{"formula": "HfZr2N3", "sg": "I4/mmm", "case": "(001) surface, 6.9 Å film", "xc": "PBE", "surface energy [J/m2]": 1.42}
{"formula": "GeSiO₄", "sg": "Pmn2₁", "xc": "PBEsol", "lattice constant a [Å]": 2.785, "lattice constant b [Å]": 8.649, "lattice constant c [Å]": 4.301, "density [g/cm³]": 5.281, "mean distance to the nearest neighbour [Å]": 1.814, "mean distance from Si to its 6 nearest neighbours [Å]": 1.803}
{"formula": "AuPt₇", "sg": "Fm3̄m", "case": "neutral platinum vacancy (next to 12 Pt), 32-site supercell", "xc": "PBEsol", "density of states within about 0.4 eV of the Fermi level [states/eV per atom]": 1.244}
{"formula": "Sc₂BC₂", "sg": "I4/mmm", "xc": "r2SCAN", "lattice constant a [Å]": 3.341, "lattice constant c [Å]": 10.67, "experimental value": "a = 3.326, c = 10.674 Å (diffraction)"}
{"formula": "Ag₂CuRh", "sg": "Cmmm", "xc": "PBEsol", "density of states within about 0.4 eV of the Fermi level [states/eV per atom]": 0.658, "highest zone-centre vibration of the computed cell [cm⁻¹]": 245.8, "energy of mixing from RhCu3 and RhAg3 in the Cmmm structure [meV/atom]": 70.03, "shear modulus (Hill average) [GPa]": 56.37, "Young's modulus (Hill average) [GPa]": 151.8, "Poisson's ratio (Hill average)": 0.346}
{"formula": "InScN₂", "sg": "P4/mmm", "xc": "PBEsol", "remark": "without LO-TO splitting", "highest zone-center phonon [cm-1]": 508}
{"formula": "Si₂GeSn", "sg": "P4̄m2", "case": "at a (001) biaxial strain of +0.75%", "xc": "PBE", "lattice constant a [Å]": 4.156, "lattice constant c [Å]": 5.821}
{"formula": "Ba", "sg": "Im-3m", "xc": "PBEsol", "density of states within about 0.4 eV of the Fermi level [states/eV per atom]": 1.384}
{"formula": "BiSI", "sg": "Pnma", "xc": "r2SCAN", "theoretical band gap [eV]": 2.17, "experimental value": "band gap 1.63 eV (band-edge photoluminescence peak at room temperature)"}
{"formula": "SrS₂", "sg": "I4/mcm", "case": "neutral sulfur vacancy, 24-site supercell", "xc": "PBEsol", "theoretical widest gap near the Fermi level [eV]": 1.373, "theoretical gap between filled and empty levels [eV]": 1.373, "experimental value": "SrS2 (C2/c): band gap 2.47 eV (nanostructure, diffuse reflectance)"}
{"formula": "Mo₃SSe₅", "sg": "Cm", "case": "ultrathin sheet, 2L", "xc": "HSE06@PBE", "remark": "doubtful", "ionization potential [eV]": 4.98}
{"formula": "InSc₂N₃", "sg": "I4/mmm", "case": "neutral indium vacancy, 30-site supercell", "xc": "mBJ", "net spin moment of the cell [μB]": 3, "largest spin moment on one atom [μB]": 0.405}
{"formula": "Zn₂Cd₃MgO₆", "sg": "P3m1", "case": "indium on the zinc site (site 1 of 2), on 1 of 6 sublattice sites", "xc": "r2SCAN", "theoretical gap between filled and empty levels [eV]": 0.000}
{"formula": "In₆ZrSr", "sg": "P4/mmm", "case": "aluminum on the indium site (next to 8 In, 2 Sr and 2 Zr), 4.17% Al doping", "xc": "r2SCAN", "lattice constant a [Å]": 4.610, "lattice constant c [Å]": 9.303, "mean distance from the doped site to its 12 nearest neighbours [Å]": 3.225, "change in volume per atom [%]": -0.926}
{"formula": "Cd₂AsCl(112̄0) surface", "sg": "P3m1", "case": "8.9 Å slab", "xc": "PET-MAD-S 1.6 (machine-learned potential)", "surface energy [J/m2]": 0.20}
{"formula": "In₂Sc₃YN₆(100) surface", "sg": "C2/m", "case": "14.6 Å slab", "xc": "LDA", "work function [eV]": 4.13}